GdSb2 (space group P4/nmm) was studied in PET-OMat-S (machine-learned potential), where its formation enthalpy equals -0.68 eV per atom.
Within WC, Ti4SnSiN2 (space group P-6m2) (remark: doubtful: it includes the strain energy of another functional's geometry) is found to have a formation enthalpy of -1.26 eV per atom.
LaSeH (space group P-6m2) was studied in BEEF-vdW, where its calculated band gap Eg equals 2.00 eV.
Within HSE06 hybrid DFT, AlFe4Hf3 (space group R-3m) is found to have a volume of 14.3 A^3/atom.
Within rVV10, Sb2Se2Te (space group R-3m) is found to have a volume of 30.0 A^3/atom. Experiment gives Sb2Se2Te (R3m) a volume of 28.79 Å³/atom (diffraction).
Within r2SCAN meta-GGA, SnZn2La5 (space group I4/mcm) is found to have a near-Fermi-level density of states (DOS, window half-width ≈ 0.4 eV) of 1.091 states/eV per atom.
Co2Ni3 (space group Cmmm) was studied in PET-OMat-S (machine-learned potential), where its volume equals 11.0 A^3/atom.
Within DFT-LDA, Ba2AsTaO6 (space group Fm-3m) is found to have a bulk modulus B of 165 GPa.
α-Cr2Ti (12 GPa) was studied in r²SCAN-L, where its volume equals 12.5 A^3/atom. When Cr2Ti (P63/mmc) at ambient pressure is measured, the volume is 14.05 Å³/atom (diffraction).
IrSm5LaSe2 (space group Amm2) was studied in MACE-MPA-0 (machine-learned potential), where its bulk modulus B equals 61 GPa.
W3TiS7Te (space group P3m1) was studied in rVV10 (remark: without LO-TO splitting), where its ω_max(Γ) equals 403 cm⁻¹.
Within SevenNet-0 (machine-learned potential), InGaAlSb3 (space group Cm) (-3% uniaxial strain along [001]) is found to have a lowest ω_opt(Γ) (< 0 if imaginary) of 49.39 cm⁻¹.
Zr2S3Se (space group Fmm2) (12 GPa) was studied in GFN1-xTB (tight binding), where its volume equals 17.1 A^3/atom.
Within SCAN, Pb3MgS4 (space group P4/mmm) is found to have a volume of 24.7 A^3/atom.
BiAgRb2Br6 (space group Fm-3m) (uniaxial strain ∥ [111]: +1%) was studied in r2SCAN meta-GGA, where its a-axis lattice constant equals 11.29 Å, its theoretical density equals 4.467 g/cm^3, its mean nearest-neighbour (NN) spacing equals 3.036 Å, its shortest Ag nearest-neighbour distance equals 2.795 Å, its first-shell Ag bond distance (max.) equals 2.795 Å and its avg. transverse strain εT equals -0.372 %.
Y9ZnGa2 (space group Cmmm) was studied in HSE06 hybrid DFT, where its near-Fermi-level density of states (DOS, window half-width ≈ 0.4 eV) equals 0.887 states/eV per atom.
Within PBEsol+D3(BJ), Cu4P3S4 (space group P-1) (remark: doubtful: it includes the strain energy of another functional's geometry) is found to have a formation enthalpy of -0.22 eV per atom.
Within r2SCAN meta-GGA, Sn2InPd8 (space group C2/m) (in the Au8InSn2 lattice) is found to have a bulk modulus B of 41 GPa.
Zr2Sr3O7 (space group I4/mmm) was studied in r2SCAN meta-GGA, where its formation enthalpy equals -3.50 eV per atom.
K3CsCl8F4 (space group I4/mmm) was studied in vdW-DF2 (remark: doubtful: it includes the strain energy of another functional's geometry), where its formation enthalpy equals -1.81 eV per atom.
Cr2Ti2CN3 (space group Cmm2) was studied in HSE06 hybrid DFT, where its calculated band gap Eg equals 0.00 eV.
GeSb2Se2Te2 (space group R-3m) was studied in DFT-LDA, where its volume equals 25.8 A^3/atom.
stishovite (silicon dioxide) (space group P42/mnm) was studied in SCAN (remark: doubtful: it includes the strain energy of another functional's geometry), where its relative energy vs. the P1 polymorph equals 64.04 meV per atom.
FeVAs2 (space group Pmc21) (AFM ↑↑↓↓) was studied in DFT (PBEsol), where its mean nearest-neighbour (NN) spacing equals 2.370 Å.